Computed values

formula & symmetry & system & experimental value & theory & remark & result \\
\hline
orthorhombic NiCu$_{3}$ & Pmmm & - & - & LDA & doubtful & density of states N(E) averaged over approximately E$_{F}$ ± 0.2 eV 0.496 states/eV per atom \\
TaNbW2Se8 & Pmm2 & -3.6% biaxial strain in the (010) plane & - & LDA & - & calculated band gap 0.00 eV \\
TiW2VSi4 & Pmm2 & - & - & PET-MAD-S 1.6 (machine-learned potential) & doubtful: it relaxed to a cell whose proportions differ from the given one's by over 8% & compression modulus 164 GPa \\
NiAs-type BaO & - & +1% biaxial strain in the (0001) plane & unstrained BaO (Fm-3m): highest zone-centre phonon = 146 cm⁻¹ (infrared TO mode) & r²SCAN & without LO-TO splitting & highest optical phonon frequency at Γ 425 cm^-1 \\
Cs2AgBiBr6 & Fm-3m & - & - & PBEsol & - & ⟨ε$_{∞}$⟩ 5.474; static refractive index n(0) averaged over directions 2.340; optical anisotropy Δn (n$_{e}$ − n$_{o}$) 0.000 \\
rhombohedral InGa$_{2}$AlO$_{6}$ & R3 & - & - & PBEsol & - & electron effective mass m* 0.25 m0 \\
GeAs2-type SiP$_{2}$ & - & - & SiP2 (Pa-3): volume = 15.36 Å³/atom (diffraction) & r2SCAN+D3(BJ) & - & mean atomic volume 20.3 Å^3/atom \\
trigonal Au$_{3}$Cu$_{3}$Sn$_{5}$Bi & P3m1 & +0.8% biaxial strain in the (0001) plane & - & PET-OMAD-S (machine-learned potential) & - & mean atomic volume 21.0 Å^3/atom \\
rhombohedral ScY$_{2}$AlO$_{6}$ & R3 & on the lattice of ScIn2AlO6 & - & HSE03 & - & calculated band gap 6.15 eV \\
monoclinic NaCrSe$_{2}$ & C2/m & at 1 GPa & NaCrSe2 (R-3m) at ambient pressure: volume = 20.50 Å³/atom (300 K, diffraction) & PET-OMat-S (machine-learned potential) & not the ground state & mean atomic volume 20.7 Å^3/atom \\
trigonal Sc$_{2}$CS & P3m1 & - & - & PET-OMat-S (machine-learned potential) & without LO-TO splitting & highest optical phonon frequency at Γ 640 cm^-1 \\
rhombohedral LaAlO$_{3}$ & - & +2.25% uniaxial strain along [11-20] & - & r²SCAN & - & E(ε) − E(0) 4.930 meV atom⁻¹; uniaxial tensile stress (negative in compression) 6.721 GPa \\